Simulation summary

formula; symmetry; theory; result; expt.
CuGaSnS4; P4122; HSE; "theoretical direct band gap 1.78 eV; theoretical band-gap energy (incl. SOC) 1.62 eV"; -
rhombohedral Al4C3; R-3m; HSE; "theoretical direct band gap 2.90 eV; volumetric mass density 2.99 g cm⁻³; ΔE vs. competing phases -177 meV atom⁻¹"; density = 2.95 g/cm³ (hexagonal, 298 K)
Zn2CdS3; Cmc21; HSE; theoretical direct band gap 2.91 eV; -
Bi4TeS5; C2/m; HSE; theoretical direct band gap 1.02 eV; -
SnLa2SrO6; R-3; HSE; "theoretical direct band gap 5.89 eV; volumetric mass density 6.16 g cm⁻³; ΔE vs. competing phases 72 meV atom⁻¹"; -
InZnAgTe3; C2221; HSE; theoretical direct band gap 1.27 eV; -
MgBa2B6O12; R-3; HSE; theoretical direct band gap 7.68 eV; -
chalcopyrite MgSiAs2; I-42d; HSE; "theoretical direct band gap 1.80 eV; theoretical band-gap energy (incl. SOC) 1.75 eV"; optical gap = 1.83 eV (at an unstated temperature), band gap = 1.83 eV